First-principles data

We ran HISS on a sheet of SiAs2 and found that its electron affinity is 3.62 eV.
When Y6AsSb5 (C2/m) is calculated with HSE06 (remark: doubtful: it includes the strain energy of another functional's geometry), the heat of formation is -1.46 eV per atom.
When a Ru_Nb center in Nb2O5 (diniobium pentoxide) (P-1) (1 of 8 replaced) is calculated with r2SCAN+D3(BJ), the computed largest spacing between adjacent energy levels near the Fermi level is 0.931 eV and the computed energy gap between occupied and unoccupied states is 0.931 eV. Experiment gives undoped Nb2O5 (amorphous) a band gap of 3.4 eV.
We ran HSEsol on a (100) slab of Zr5Cu2Al (I4/mmm) (10.7 Å thick layer) and found that its computed E_gap is 0.00 eV.
When IrNiRu2Cu2 (C2/m) is calculated with LDA (remark: doubtful: it includes the strain energy of another functional's geometry), the enthalpy of mixing ΔH_mix from the P-3m1 end members IrNi3Cu2 and IrRu3Cu2 is 33.74 meV per atom.
We ran SCAN+rVV10 on Pt2TeSCl4 (P1) and found that its heat of formation is -0.59 eV per atom.
When an Au_Ag center in MgY2Ag (Fm-3m) (1 of 8 replaced) is calculated with PBEsol, the DOS near EF (about ±0.4 eV) is 1.042 states/eV per atom.
We ran HSE12s on a (11-20) slab of epsilon-diindium trisulfide (9.9 Å thick layer) and found that its computed E_gap is 1.55 eV. Experiment gives bulk In2S3 (I41/amd) a band gap of 2.12 eV (powder, optical characterisation).
We ran HSE03 on Cs2CaCl2I2 (I4/mmm) and found that its computed minimum direct energy gap is 5.154 eV and its harmonic mean of the directional hole effective masses is 1.307 m0.
We ran r2SCAN+D3(BJ) on a Ti_Ta center (site 3 of 3) in Ta3WO6 (R3) (1 of 12 replaced) (remark: doubtful: the cells may differ in a second way, such as a distortion that only some of them made, so their differences needn't come from the stated change) and found that its DOS near EF (about ±0.4 eV) is 0.398 states/eV per atom.
When Cd substituting for Ge in PdNiGe (P4/nmm) (1 in 8) is calculated with r2SCAN, the DOS near EF (about ±0.4 eV) is 0.262 states/eV per atom.
We ran revTPSS on a V_O (q = 0) center in rhombohedral perovskite potassium metaniobate (vs. pure elements, 35 atoms/cell) (remark: doubtful: it includes the strain energy of another functional's geometry) and found that its formation energy E_f is 4.69 eV.
We ran WC on a Sn_Se (q = 0) center (2-fold site) in a sheet of Sn3Se3S (28 atoms per supercell) (remark: doubtful) and found that its electron affinity is 4.34 eV.
We ran HSE06 on ordered GeSe0.5Te0.5 (P21/m) (remark: doubtful: it includes the strain energy of another functional's geometry) and found that its heat of formation is -0.08 eV per atom.
When the (11-20) surface of Au3ZnSn3 (R-3) (7.9 Å film) is calculated with r2SCAN, the WF is 4.36 eV.
We ran r2SCAN on a Nb_Rh (q = 0) center in Nb3Rh (Fm-3m) (32-atom host supercell, Nb-rich regime) and found that its formation energy E_f is -0.42 eV.